First-principles data

Task: estimate the MACE-MPA-0 (machine-learned potential) result for HfN₅Ti₂Zr₂ (space group R3m) (+0.75% biaxial strain in the (0001) plane).
Answer: strain energy 1.724 meV atom⁻¹ and mean in-plane stress σ∥ (positive = tensile) 3.301 GPa

Q: What does DFT-r2SCAN give for AgCu (space group P3m1) (-0.75% biaxial strain in the (11-20) plane)?
A: The εzz (z normal to the (112̄0) plane) is 0.861 %.

Q: What does revPBE+D3(BJ) give for rock-salt AgCl (space group Fm3̄m)?
A: The calculated electronic band gap is 1.28 eV.
As measured, AgCl (Fm-3m) has a band gap of 3.0 eV.

Q: What does LAK give for CuORb (space group I4/mmm) (remark: doubtful: it includes the strain energy of another functional's geometry)?
A: The ΔEf is -1.19 eV atom⁻¹.

Q: What does PBE+D3(BJ) give for Cl₈LaTa (space group P2)?
A: The atomic volume is 29.2 A^3/atom.

Q: What does DFT-PBEsol give for KO₂Y (space group R3̄m)?
A: The ΔEf is -2.84 eV atom⁻¹.

Q: What does DFT (LDA) give for ilmenite-type O₃TiZn (space group R3̄)?
A: The calculated electronic band gap is 3.02 eV.
When O3TiZn (R-3) is measured, the band gap is 3.06 eV.

Q: What does DFT-PBEsol give for CuInO (space group Cmme)?
A: The ΔEf is -0.46 eV atom⁻¹.